Calculated properties

With SOGGA, we obtain for the (100) surface of LaRuIrP2 in P4/nmm (8.4 Å film) an electron work function of 3.86 eV.
Calculations on the (110) surface plane of Mn2IrSi in F-43m (8.1 Å slab) with LDA (remark: doubtful) yield an electron work function of 4.80 eV.
With HSE, we obtain for the (110) surface plane of ZrTa2Nb3 in P4/mmm (4.7 Å slab) an electron work function of 4.44 eV.
Calculations on the (10-10) surface plane of PtAu in P63/mmc (14.5 Å slab) with HISS yield an electron work function of 5.55 eV.
With WC, we obtain for a thin (0001)-oriented layer of MgAg3 (roughly 7 Å in thickness, outermost Ag sites occupied by Cd) (remark: doubtful) an electron work function of 4.13 eV.
With SOGGA, we obtain for the (001) surface plane of Zr8Bi in I4/mmm (8.4 Å slab) an electron work function of 3.59 eV.
With LDA, we obtain for the (11-20) surface of Ti6GaN in R-3 (11.5 Å film) an electron work function of 3.60 eV.
With r2SCAN+SOC, we obtain for the (11-20) surface plane of Nb3V4Sn2 in P-3m1 (4.5 Å slab) an electron work function of 4.16 eV.
With MVS, we obtain for the (100) surface plane of BaMg2Si2 in I4/mmm (13.8 Å slab) an electron work function of 3.11 eV.
With MS0, we obtain for the (110) surface plane of MoRh in P4/mmm (5.8 Å slab) an electron work function of 4.49 eV.
With rev-vdW-DF2, we obtain for a free-standing 2D crystal of simple hexagonal graphite (carbon) (1 ML) (remark: doubtful) an electron work function of 4.40 eV. In experiments on C (graphene, P63/mmc), the work function is 4.39 eV (monolayer, threshold X-PEEM).
Calculations on a free-standing 2D crystal of CrSb3S8 in R-3m (1 ML) with HSE yield an electron work function of 5.52 eV.